DFT results

DFT-r2SCAN run on CoNi3Cu2In2 (space group Fmmm) finished: mean atomic volume = 13 Å³/atom
DFT-HSE06 run on RhAg4 (space group I4/m) finished: mean atomic volume = 17 Å³/atom
r²SCAN0 run on NaPt2Te3 (space group R-3m, #166) finished: mean atomic volume = 28 Å³/atom
PET-OMat-S (machine-learned potential) run on Sr2NBr (space group R3m, #160) finished: mean atomic volume = 25 Å³/atom [experimental value: Sr2NBr (R-3m): volume = 24.37 Å³/atom (diffraction)]
Stillinger-Weber (force field) run on Hg4ZnSeTe4 (space group R3m, #160) finished: mean atomic volume = 31 Å³/atom
DFT-r2SCAN run on arsenopyrite-type IrN2, ε_[100] = -1.5%, uniaxial finished: mean atomic volume = 9 Å³/atom
BLYP run on Ca2Cu2PAs (space group P-6m2, #187), ε_[1-100] = +1.6%, uniaxial finished: mean atomic volume = 21 Å³/atom
PET-OMAD-S (machine-learned potential) run on YCuS2 (space group P3m1, #156) finished: mean atomic volume = 19 Å³/atom [experimental value: YCuS2 (Pnma): volume = 21.06 Å³/atom (diffraction)]
DFT (LDA) run on BN (space group P-6m2) finished: mean atomic volume = 9 Å³/atom [experimental value: BN (F-43m): volume = 5.91 Å³/atom (diffraction)]
BLYP run on ordered Ge1.5Sn1.5C (space group Cm, #8) finished: mean atomic volume = 23 Å³/atom
WC run on MgRh2NiC (space group P4/mmm, #123) finished: mean atomic volume = 12 Å³/atom
AM05 run on ScCuO2 (space group C2/m, #12) finished: mean atomic volume = 13 Å³/atom [experimental value: ScCuO2 (P63/mmc): volume = 12.78 Å³/atom (200 K, diffraction)]
DFT-r2SCAN run on Ru5Co (space group P4/mmm, #123) finished: mean atomic volume = 13 Å³/atom
DFT-r2SCAN run on SO2 (space group Ama2) (remark: doubtful: it relaxed to a cell whose proportions differ from the given one's by over 8%) finished: mean atomic volume = 14 Å³/atom [experimental value: SO2 (Aea2): volume = 18.45 Å³/atom (143 K, diffraction)]
DFT-r2SCAN run on V2MnRu3 (space group P4/mmm, #123) (remark: not the ground state) finished: mean atomic volume = 14 Å³/atom
WC run on ordered Ga0.5Al0.5N (space group P4/mmm, #123), pressurized to 6 GPa finished: mean atomic volume = 9 Å³/atom